First-principles data

We ran LDA on tetragonal MnNaAs (P4/nmm) and found that its V/N is 18.2 Å^3/atom. In experiments on MnNaAs (P4/nmm), the volume is 20.87 Å³/atom (diffraction).
When orthorhombic TaBiCa2O6 (Pmm2) is calculated with GW (G₀W₀@PBE), the calculated smallest valence-to-conduction band gap at the same k-point is 3.277 eV.
When HfZrO4 (P-4m2) (+2% biaxial strain in the (001) plane, other dimensions held) is calculated with GGA-PBEsol, the ⟨dNN⟩ is 2.084 Å, the d_min(Zr–first shell) is 2.089 Å and the longest Zr–X distance (X = first-shell neighbor) is 2.089 Å.
We ran HSE06+D3(BJ) on trigonal CdAs2O6 (P-31m) (+1% (0001) biaxial strain) and found that its calculated band gap Eg is 3.77 eV.